Computed values

At the HSE06 level, ordered SnSe0.75S0.25 in Pm-3m, no. 221 (remark: doubtful: the step to a band edge, which was taken from another method's bands, may not hold here) shows a theoretical band-gap energy of 0.00 eV. When SnSe0.75S0.25 (alloy, Pnma) is measured, the band gap is 0.94 eV (300 K).